Within PBE+D3(BJ), ordered AlTe$_{0.5}$Se$_{0.5}$ (P$\bar{6}$m2, No. 187) (+1.5% [11$\bar{2}$0]/[0001] shear strain) is found to have a hole effective mass m$_{h}$* harmonically averaged over directions of 0.325 m₀, a strain energy of 0.176 meV/atom and a shear stress of 0.135 GPa.
Within GFN1-xTB (tight binding), ordered Ge$_{0.125}$Si$_{0.875}$ (R3m, No. 160) is found to have a theoretical smallest valence-to-conduction band gap at the same k-point of 1.102 eV.
Within PBE, TiSiO$_{4}$ (Pmma, No. 51) is found to have a largest Si–ligand distance in the first coordination shell of 1.633 angstrom.
Within PBE, CuAgGeO3 (Pmm2) is found to have a maximum site-projected spin moment of 0.104 μ_B.
Au$_{3}$Mg$_{2}$ (P$\bar{3}$m1, No. 164) was studied in SevenNet-0 (machine-learned potential), where its V/N equals 20.5 A^3/atom.
Pd$_{3}$AgCu$_{2}$Sn$_{2}$ (Pm, No. 6) (biaxially strained by -0.8% in the (001) plane) was studied in WC, where its N(E) within ~0.2 eV of E$_{F}$ equals 0.357 states/eV per atom, its strain energy equals 0.995 meV/atom and its half-trace of the in-plane stress tensor (compression negative) equals -1.246 GPa.
Within GFN1-xTB (tight binding), B$_{3}$AlN$_{2}$As$_{2}$ (P3m1, No. 156) is found to have a lowest optical phonon frequency at Γ (imaginary shown as negative) of 70.86 cm-1.
Within PBEsol, ordered Hf$_{0.75}$Zr$_{0.25}$O$_{2}$ (P$\bar{4}$2m, No. 111) (+1% (001) biaxial strain, out-of-plane dimension fixed) is found to have an average nearest-neighbor distance of 2.065 angstrom and a largest O–ligand distance in the first coordination shell of 2.093 angstrom.
ordered Hf$_{0.25}$Zr$_{0.75}$Si (Pmm2, No. 25) was studied in PET-MAD-S 1.6 (machine-learned potential), where its E$_{f}$ equals -0.54 eV/atom.
Within PBEsol, Th$_{2}$BiO$_{2}$I (P4mm, No. 99) is found to have a V/N of 22.0 A^3/atom.
Within PBEsol, ordered Ga$_{0.5}$Al$_{0.5}$P$_{0.5}$As$_{0.5}$ (P3m1, No. 156) (biaxially strained by +0.5% in the (0001) plane) (remark: doubtful) is found to have a total (electronic + ionic) dielectric constant of 12.6.
Within PBE, WOS (Cmmm, No. 65) (uniaxial strain ∥ [100]: -1%) is found to have a V/N of 14.5 A^3/atom.
Li2IBr (P4/mmm) was studied in r2SCAN, where its theoretical smallest valence-to-conduction band gap at the same k-point equals 5.253 eV.
Within PBEsol, ZnS (P3m1, No. 156) (uniaxial strain ∥ [0001]: -3.6%) is found to have an average transverse strain of 0.951 %.
Within PBE, WZr$_{4}$C$_{5}$ (R$\bar{3}$m, No. 166) (lattice parameters set to WTi$_{4}$C$_{5}$ values) is found to have an average nearest-neighbor distance of 2.159 angstrom and a mean distance between the zirconium site and the 6 closest atoms of 2.188 angstrom.
Within PBEsol, tetragonal CsO$_{2}$ (biaxially strained by +2% in the (001) plane) (remark: without LO-TO splitting) is found to have a highest phonon wavenumber at q = 0 (without LO–TO splitting) of 1191 cm-1. Measurements on unstrained CsO2 (I4/mmm) find a highest zone-centre phonon of 1134 cm⁻¹ (powder, 295 K, Raman).
PtGe (R$\bar{3}$m, No. 166) (lattice parameters set to SnGe values) was studied in PBE, where its average nearest-neighbor distance equals 2.405 angstrom and its mean distance between the platinum site and the 4 closest atoms equals 2.622 angstrom.
Within HSE06@PBE, 2H-PbI2 (P-3m1) (-3.6% biaxial strain in the (0001) plane, other dimensions held) is found to have a theoretical smallest valence-to-conduction band gap at the same k-point of 2.686 eV. Experiment gives unstrained PbI2 (hexagonal, P-3m1) a band gap of 2.57 eV.
rutile TiO$_{2}$ (P4$_{2}$/mnm, No. 136) (uniaxial strain ∥ [100]: +1%) was studied in GFN1-xTB (tight binding), where its strain energy equals 0.400 meV/atom and its applied uniaxial stress (σ > 0 for tension) equals 1.375 GPa.
Within PBEsol, YGaAlN$_{3}$ (Cm, No. 8) is found to have a d$_{min}$(Al–first shell) of 1.884 angstrom and a largest Al–ligand distance in the first coordination shell of 1.937 angstrom.
Within PBEsol, Mn$_{3}$TeO$_{6}$ (R$\bar{3}$, No. 148) (biaxially strained by -1.5% in the (11$\bar{2}$0) plane) (remark: not the ground state) is found to have a maximum site-projected spin moment of 4.433 μ_B, a strain energy of 3.361 meV/atom and a half-trace of the in-plane stress tensor (compression negative) of -2.863 GPa.
Co$_{3}$Cu$_{3}$Sn$_{2}$ (Pmm2, No. 25) was studied in SevenNet-0 (machine-learned potential), where its V/N equals 13.5 A^3/atom.
MnNi4Co5 (P3m1) (-3% uniaxial strain along [1-100]) was studied in PBEsol, where its V/N equals 10.2 A^3/atom.
Within PBEsol, CoRuAl2 (P4/mmm) (remark: without LO-TO splitting) is found to have a highest phonon wavenumber at q = 0 (without LO–TO splitting) of 387 cm-1.
Within SevenNet-0 (machine-learned potential), Li$_{2}$IrOsO$_{6}$ (R$\bar{3}$, No. 148) is found to have a V/N of 10.1 A^3/atom.
Sr2ZrTiO6 (P4mm) (on the lattice of Ba2ZrTiO6) was studied in PBE, where its theoretical smallest valence-to-conduction band gap at the same k-point equals 2.622 eV.
A sheet of ZnO (+0.75% biaxial strain in its plane) was studied in LDA (VWN), where its theoretical smallest valence-to-conduction band gap at the same k-point equals 3.358 eV.
TiMo (Cmmm) was studied in rVV10, where its density of states at the Fermi energy equals 1.209 states/eV per atom and its average band velocity magnitude at E$_{F}$ equals 4.357 10⁵ m/s.
ordered In$_{0.75}$Ga$_{0.25}$P (Cm, No. 8) (biaxially strained by -0.75% in the (001) plane) was studied in PBE, where its largest P–ligand distance in the first coordination shell equals 2.595 angstrom and its perpendicular strain ε$_{⊥}$ along the (001) normal equals 0.590 %.
cubic perovskite KNbO$_{3}$ (biaxially strained by +2.25% in the (001) plane) was studied in PBEsol (remark: without LO-TO splitting), where its highest phonon wavenumber at q = 0 (without LO–TO splitting) equals 486 cm-1. Measurements on unstrained KNbO3 (cubic, Pm-3m) find a highest zone-centre phonon of 826 cm⁻¹ (710 K, LO3 mode, IR reflectance).
Within CHGNet 0.3.0 (machine-learned potential), Li$_{2}$SnMoO$_{6}$ (R3, No. 146) is found to have a C11 of 127.0 GPa, a C12 of 69.89 GPa, a C13 of 11.40 GPa, a C33 of 63.90 GPa and a C44 of 3.09 GPa.
Within PET-MAD-S 1.6 (machine-learned potential), InGaNAs (Cm, No. 8) is found to have an incompressibility of 88 GPa.